First-principles data

Crystal  Space group  Case  experimental value  Theory  Remark  Highest spin moment of any atom [μ_B]
monoclinic Ge1 N2 O1 Si1  P21, no. 4  F substitutional on O, x_F = 16.7%  -  PBEsol  doubtful  0.333
CrSBr  Pmmn  sheet, 1 layer  -  LDA  -  2.709
hexagonal Ba1 Mn2 O6 Sr1  P-6m2, no. 187  -  -  HSE06  not the ground state  2.920
CuZnO2  -  (110) film, about 8 Å thick ({110} on the underlying tetragonal axes), with Pb for the outermost Cu  -  HSE03  -  0.619
monoclinic Cr1 Li1 O2  C2/m, no. 12  -  Cr1 Li1 O2 (R-3m): ordered moment 2.68 μB (for Cr, neutron diffraction)  r2SCAN  -  2.394
tetragonal Cl5 I1 K2 Re1  I4mm, no. 107  -  -  HSE06  -  2.647
hexagonal Mn1 Te1  P63/mmc, no. 194  (11-20) surface, film thickness 4.1 Å  -  HSEsol  not the ground state  4.463
Y2TaNbO8  C2  Hf substituting for Y (site 1 of 2), 1 in 4  -  PBE  doubtful  0.659